Simulation summary

Task: estimate the MACE-MPA-0 (machine-learned potential) result for NiAu$_{2}$ (space group Cmmm) (chemically ordered, Cmmm).
Answer: shear modulus (Hill average) 35.52 GPa, Young's modulus (Hill average) 98.42 GPa, highest zone-centre vibration of the computed cell 164.4 cm⁻¹, energy relative to the I4/mmm order 44.44 meV/atom, Poisson's ratio (Hill average) 0.386 and longitudinal speed of sound in a polycrystal 3.463 km/s

Task: estimate the PET-OMat-S (machine-learned potential) result for BaRhIrSi2 (space group I-4m2).
Answer: shear modulus (Hill average) 47.73 GPa, Young's modulus (Hill average) 116.1 GPa, elastic constant C11 179.6 GPa, elastic constant C12 68.53 GPa, elastic constant C13 40.12 GPa and elastic constant C33 61.06 GPa

Task: estimate the PET-OMat-S (machine-learned potential) result for In$_{3}$S$_{4}$ (space group C2/m).
Answer: shear modulus (Hill average) 21.65 GPa, Young's modulus (Hill average) 55.39 GPa, energy relative to the Fd-3m structure 18.67 meV/atom, Poisson's ratio (Hill average) 0.279, longitudinal speed of sound in a polycrystal 3.881 km/s and transverse speed of sound in a polycrystal 2.148 km/s

Q: What does MACE-MPA-0 (machine-learned potential) give for Pd$_{3}$Ni$_{4}$ (space group Immm)?
A: The shear modulus (Hill average) is 72.44 GPa, the Young's modulus (Hill average) is 191.4 GPa, the Poisson's ratio (Hill average) is 0.321, the longitudinal speed of sound in a polycrystal is 5.205 km/s, the transverse speed of sound in a polycrystal is 2.671 km/s and the elastic Debye temperature is 379.4 K.

Task: estimate the PET-OMAD-S (machine-learned potential) result for Be$_{2}$SnPbAs$_{4}$ (space group I$\bar{4}$).
Answer: shear modulus (Hill average) 32.42 GPa, Young's modulus (Hill average) 82.57 GPa, elastic constant C11 89.74 GPa, elastic constant C12 46.96 GPa, elastic constant C13 45.92 GPa and elastic constant C33 89.80 GPa

Q: What does PET-OMAD-S (machine-learned potential) give for CuSnBi$_{2}$ (space group I$\bar{4}$2d)?
A: The shear modulus (Hill average) is 3.46 GPa, the Young's modulus (Hill average) is 10.11 GPa, the elastic constant C11 is 45.90 GPa, the elastic constant C12 is 43.14 GPa, the elastic constant C13 is 44.76 GPa and the elastic constant C33 is 51.64 GPa.

Task: estimate the MEAM (force field) result for MnFeCo$_{3}$Ni$_{3}$ (space group Cmmm).
Answer: shear modulus (Hill average) 81.74 GPa, Young's modulus (Hill average) 215.7 GPa, highest zone-centre vibration of the computed cell 302.1 cm⁻¹, energy relative to the C2/m order -5.809 meV/atom, Poisson's ratio (Hill average) 0.320 and longitudinal speed of sound in a polycrystal 6.004 km/s

Task: estimate the SevenNet-0 (machine-learned potential) result for BaMnSb (space group P4/nmm) (remark: not the ground state).
Answer: shear modulus (Hill average) 14.76 GPa, Young's modulus (Hill average) 38.60 GPa, elastic constant C11 63.46 GPa, elastic constant C12 21.60 GPa, elastic constant C13 23.81 GPa and elastic constant C33 40.82 GPa

Task: estimate the MACE-MPA-0+D3(BJ) (machine-learned potential) result for Cu$_{2}$ZnGa$_{2}$S$_{5}$ (space group Cm).
Answer: shear modulus (Hill average) 31.24 GPa, Young's modulus (Hill average) 83.03 GPa, Poisson's ratio (Hill average) 0.329, longitudinal speed of sound in a polycrystal 5.299 km/s, transverse speed of sound in a polycrystal 2.675 km/s and elastic Debye temperature 336.3 K

Task: estimate the MACE-MPA-0 (machine-learned potential) result for Ba$_{3}$GeTe$_{4}$ (space group P4/mmm).
Answer: shear modulus (Hill average) 17.48 GPa, Young's modulus (Hill average) 44.36 GPa, elastic constant C11 56.82 GPa, elastic constant C12 32.82 GPa, elastic constant C13 6.89 GPa and elastic constant C33 80.99 GPa

Q: What does r²SCAN give for ZnIn$_{2}$PbAs$_{4}$ (space group I$\bar{4}$2m) (remark: doubtful: differences from other cells or methods may come from unequal k-meshes, smearings or other settings)?
A: The shear modulus (Hill average) is 29.08 GPa, the Young's modulus (Hill average) is 74.56 GPa, the elastic constant C11 is 81.32 GPa, the elastic constant C12 is 44.68 GPa, the elastic constant C13 is 44.30 GPa and the elastic constant C33 is 83.95 GPa.

Task: estimate the r²SCAN result for Sr$_{4}$Bi$_{2}$O (space group I4mm).
Answer: shear modulus (Hill average) 26.38 GPa, Young's modulus (Hill average) 64.20 GPa, elastic constant C11 84.66 GPa, elastic constant C12 21.26 GPa and elastic constant C13 21.78 GPa

Q: What does PET-OMat-S (machine-learned potential) give for Fe$_{5}$CoNi (space group Cm)?
A: The shear modulus (Hill average) is 70.56 GPa, the Young's modulus (Hill average) is 185.5 GPa, the Poisson's ratio (Hill average) is 0.314, the longitudinal speed of sound in a polycrystal is 5.652 km/s, the transverse speed of sound in a polycrystal is 2.942 km/s and the elastic Debye temperature is 433.6 K.

When LiI (Fm-3m) is measured, the longitudinal speed of sound is 2.846 km/s (isotropic speed). When LiI (NaCl structure, Fm-3m) is measured, the Young's modulus is 27.45 GPa (polycrystal, 298 K, Voigt-Reuss-Hill average of single-crystal constants, from single-crystal elastic constants), the Poisson's ratio is 0.262 (polycrystal, 298 K, Voigt-Reuss-Hill average of single-crystal constants, from single-crystal elastic constants) and the transverse speed of sound is 1.609 km/s (polycrystal, derived from elastic constants and density, VRH average). When LiI (rock salt, Fm-3m) is measured, the shear modulus is 10.89 GPa (single crystal, 295 K, Hill average of single-crystal constants, ultrasonic pulse). When LiI (rocksalt, Fm-3m) is measured, the Debye temperature is 178 K (from elastic constants, low-temperature limit).
Q: What does PET-OMAD-S+D3(BJ) (machine-learned potential) give for LiI (space group P63/mmc)?
A: The shear modulus (Hill average) is 16.49 GPa, the Young's modulus (Hill average) is 40.58 GPa, the Poisson's ratio (Hill average) is 0.230, the longitudinal speed of sound in a polycrystal is 3.169 km/s, the transverse speed of sound in a polycrystal is 1.876 km/s and the elastic Debye temperature is 215.3 K.

Task: estimate the SevenNet-l3i5 (machine-learned potential) result for Sn$_{6}$Ge$_{5}$Si (space group P3m1).
Answer: shear modulus (Hill average) 16.01 GPa, Young's modulus (Hill average) 43.12 GPa, elastic constant C11 66.41 GPa, elastic constant C12 35.02 GPa, elastic constant C13 36.04 GPa and elastic constant C33 76.83 GPa

Q: What does r²SCAN give for ordered Rb$_{1.5}$KLi$_{0.5}$Bi (space group R$\bar{3}$m)?
A: The shear modulus (Hill average) is 5.46 GPa, the Young's modulus (Hill average) is 14.20 GPa, the elastic constant C11 is 25.78 GPa, the elastic constant C12 is 8.67 GPa and the elastic constant C13 is 2.07 GPa.

Task: estimate the r²SCAN result for Sr$_{2}$AuSb (space group Fm$\bar{3}$m).
Answer: shear modulus (Hill average) 24.23 GPa, Young's modulus (Hill average) 60.74 GPa, elastic constant C11 88.42 GPa, elastic constant C12 17.30 GPa and elastic constant C44 18.67 GPa

Q: What does MACE-MPA-0 (machine-learned potential) give for ScTaPt$_{4}$Ga$_{2}$ (space group P$\bar{6}$m2)?
A: The shear modulus (Hill average) is 48.23 GPa, the Young's modulus (Hill average) is 132.8 GPa, the elastic constant C11 is 255.3 GPa, the elastic constant C12 is 160.8 GPa, the elastic constant C13 is 120.5 GPa and the elastic constant C33 is 298.1 GPa.

Task: estimate the SevenNet-0+D3(BJ) (machine-learned potential) result for Ca$_{4}$PbBi$_{2}$O$_{2}$ (space group Pmm2).
Answer: shear modulus (Hill average) 16.95 GPa, Young's modulus (Hill average) 45.82 GPa, Poisson's ratio (Hill average) 0.352, longitudinal speed of sound in a polycrystal 3.465 km/s, transverse speed of sound in a polycrystal 1.657 km/s and elastic Debye temperature 191.2 K

Task: estimate the PBEsol result for Cs$_{4}$RbAuO$_{2}$Te (space group P4/mmm).
Answer: shear modulus (Hill average) 8.44 GPa, Young's modulus (Hill average) 22.26 GPa, elastic constant C11 36.58 GPa, elastic constant C12 8.40 GPa and elastic constant C13 12.53 GPa

Q: What does MACE-MPA-0 (machine-learned potential) give for Sc$_{3}$Au$_{4}$ (space group I4/mmm)?
A: The shear modulus (Hill average) is 41.69 GPa, the Young's modulus (Hill average) is 108.9 GPa, the elastic constant C11 is 122.5 GPa, the elastic constant C12 is 80.02 GPa, the elastic constant C13 is 68.41 GPa and the elastic constant C33 is 167.8 GPa.

Task: estimate the PET-OMat-S (machine-learned potential) result for Ni$_{4}$InSn$_{2}$Sb (space group Pmm2).
Answer: shear modulus (Hill average) 36.75 GPa, Young's modulus (Hill average) 98.73 GPa, Poisson's ratio (Hill average) 0.343, longitudinal speed of sound in a polycrystal 4.178 km/s, transverse speed of sound in a polycrystal 2.041 km/s and elastic Debye temperature 267.2 K

Task: estimate the PET-OMat-S (machine-learned potential) result for Nb$_{2}$W$_{3}$Sn (space group Cmmm).
Answer: shear modulus (Hill average) 62.87 GPa, Young's modulus (Hill average) 171.3 GPa, Poisson's ratio (Hill average) 0.362, longitudinal speed of sound in a polycrystal 4.647 km/s, transverse speed of sound in a polycrystal 2.158 km/s and elastic Debye temperature 278.4 K

Task: estimate the PET-OMat-S (machine-learned potential) result for Nb4Mo3Ir2 (space group P-3m1).
Answer: shear modulus (Hill average) 78.81 GPa, Young's modulus (Hill average) 212.1 GPa, elastic constant C11 333.6 GPa, elastic constant C12 180.2 GPa, elastic constant C13 176.0 GPa and elastic constant C33 331.2 GPa